According to DFT (PBE), B₂AlP₂As in P3m1 (-1.2% [0001] uniaxial strain) has a lowest zone-center optical phonon frequency (negative if imaginary) of 100.1 cm-1. When VN (Fm-3m) is measured, the volume is 8.77 Å³/atom (diffraction). According to PET-OMat-S (machine-learned potential), VN in P63/mmc has a volume of 8.6 Å3/atom.